Simulation summary

1. 10H-zinc sulfide in P6₃mc, -0.5% uniaxial strain along [11-20]: PET-MAD-S 1.6+D3(BJ) (machine-learned potential) volume 19.2 Å³/atom; vs experiment: unstrained ZnS (10-layer polytype, P63mc): volume 19.76 Å³/atom (diffraction)
2. Li4MnCo3O8 in R-3m, -3% biaxial strain in the (0001) plane, other dimensions held: HSE06 largest spin moment on one atom 1.889 μB